Simulation summary

We ran PBEsol on tetragonal Ba₆SrBi₃F₈ (P4/mmm) (wavelength: 633, thickness: 10) and found that its smallest eigenvalue of the plasma frequency tensor is 0.04 eV, its ratio of the second-largest to the largest principal plasma energy is 1, its width of the transparency window above the lowest plasmon is 1.11 eV, its reflectance at 633 nm is 28 %, its plasmonic quality factor −ε_1/ε_2 at 633 nm is 0.00 and its L* is 39.

We ran r2SCAN on BaSr2Be4Si4B4O21 (Pmn21) and found that its average volume per atom is 10.0 A^3/atom.

When tetragonal Mg₁₅NiO₁₆ (P4/mmm) is calculated with r2SCAN+U, the calculated electronic band gap is 4.14 eV.

When monoclinic Se₁₁S (C2) is calculated with HSE06, the calculated minimum direct band gap is 1.84 eV.

When monoclinic K₂LiAsO₄ (P2₁) is calculated with HSE06, the calculated minimum direct band gap is 5.84 eV.

Experiment gives V2O5 (Pmmn) a formation enthalpy of -1550 kJ/mol (298 K, Kubaschewski thermochemical tables). We ran r2SCAN+rVV10 on V2O5 (P4/nmm) and found that its ΔE_f is -2.50 eV atom⁻¹.

Experimentally, SnO (P4/nmm) has a density of 6.3 g/cm³ and a cohesive energy of 837.1 kJ/mol, or 4.338 eV per atom (atomisation enthalpy at 298 K). When orthorhombic stannous oxide (SnO) (Pbca) is calculated with r2SCAN+rVV10, the ρ is 5.88 g/cc and the cohesive energy of the solid is 4.56 eV atom⁻¹.

When ErCoSb (F-43m) (double counting: fixed, bands: r2scan, kelvin: 600, wavelength: 5000) is calculated with r2SCAN+DMFT at 600 K with no U on the anions and a fixed double counting, paramagnetic, from the conductivity under 0.5 eV, the plasma energy from the DMFT conductivity integrated up to 0.5 eV is 3.33 eV.

We ran r2SCAN on tetragonal Hf₃Si (I4̄) and found that its average volume per atom is 19.8 A^3/atom.

We ran r2SCAN on orthorhombic BaPbTi₂O₆ (Amm2) and found that its ρ is 6.95 g/cc, its E_hull (compound itself excluded from the hull) is 7 meV per atom and its cohesive energy of the solid is 6.10 eV atom⁻¹.

When rhombohedral TlLaSe₂ (R3̄m) is calculated with r2SCAN+rVV10, the average volume per atom is 31.8 A^3/atom.

Experiment gives LiVO3 (monoclinic, C2/c) a density of 3.0005 g/cm³. We ran r2SCAN on orthorhombic lithium metavanadate (LiVO₃) (Pbcn) and found that its ρ is 2.98 g/cc, its E_hull (compound itself excluded from the hull) is 6 meV per atom and its cohesive energy of the solid is 5.48 eV atom⁻¹.

When orthorhombic BaHgGeSe₄ (Ama2) is calculated with r2SCAN+rVV10, the shear modulus μ is 15 GPa and the Young's modulus is 39 GPa.

We ran r2SCAN on AlB2-type lutetium diboride and found that its signed spin polarisation of the current (majority +, minority −) is 0.00 %, its smallest unscreened plasma frequency for any polarisation direction is 5.67 eV, its max. eigenvalue of the ω_p tensor is 5.93 eV, its ρλ product is 10.9 10⁻¹⁶ Ω m², its (ρλ)_min (best transport axis) is 10.3 10⁻¹⁶ Ω m² and its ρλ figure of merit along the least favorable axis is 12.4 10⁻¹⁶ Ω m².

We ran r2SCAN+U on tetragonal Li₂NiSnO₄ (P4₁22) and found that its shear modulus μ is 64 GPa and its Young's modulus is 162 GPa.

When tetragonal AgCuHgSiTe₄ (I4̄) is calculated with HSE06, the calculated electronic band gap is 1.09 eV.